Computed values

Task: estimate the r²SCAN result for RbScCr4Te8 (C2/m).
Answer: calculated energy gap 0.1 eV

Q: What does HSE give for tetragonal CsAgTe (I4/mmm, no. 139)?
A: The calculated energy gap is 1.8 eV.

Q: What does HSE give for TlLa2CuSe4 (Cmcm)?
A: The calculated energy gap is 1.7 eV.

Task: estimate the DD-r²SCANH with spin-orbit coupling result for monoclinic NaSbSe₂ (C2/c, no. 15).
Answer: calculated energy gap 1.2 eV
Measurements on NaSbSe2 (Fm-3m) find a band gap of 1.3 eV (298 K, approximate).

Task: estimate the r²SCAN result for orthorhombic Ca₂Rh₆B₃ (Pmm2, no. 25).
Answer: calculated energy gap 0.0 eV

Q: What does HSE give for orthorhombic BaCu₄SnSe₄ (Amm2, no. 38)?
A: The calculated energy gap is 1.1 eV.

Task: estimate the HSE result for orthorhombic TlLuF₄ (Pnma, no. 62).
Answer: calculated energy gap 3.9 eV

Task: estimate the HSE result for cubic Cs₂ZrF₆ (Fm3̄m, no. 225).
Answer: calculated energy gap 9.3 eV

Task: estimate the r²SCANh result for trigonal LiMo₃Se₃ (P3̄, no. 147).
Answer: calculated energy gap 0.6 eV

Task: estimate the r²SCAN+rVV10 result for cubic SBr₄ (I4̄3m, no. 217).
Answer: calculated energy gap 1.9 eV

Q: What does HSE give for CsK2YF6 (F-43m)?
A: The calculated energy gap is 8.3 eV.

Task: estimate the DD-r²SCANH with spin-orbit coupling result for tetragonal perovskite KBiTi₂O₆.
Answer: calculated energy gap 3.6 eV
Experimentally, K0.5Bi0.5TiO3 (alloy, P4mm) has an optical gap of 3.01 eV (ceramic, direct-gap Tauc plot, UV-visible Tauc plot).

Q: What does HSEsol give for cubic Ag₄ZrS₄ (P4̄3m, no. 215)?
A: The calculated energy gap is 1.5 eV.

Q: What does an optimally tuned hybrid with spin-orbit coupling give for Ca2MgMoO6 (P21/c)?
A: The calculated energy gap is 4.5 eV.

Q: What does HSE give for hexagonal CsMgCl₃?
A: The calculated energy gap is 6.7 eV.
Experiment gives it a band gap of 8.5 eV.

Task: estimate the HSE result for La3Lu5O12 (Pm).
Answer: calculated energy gap 6.2 eV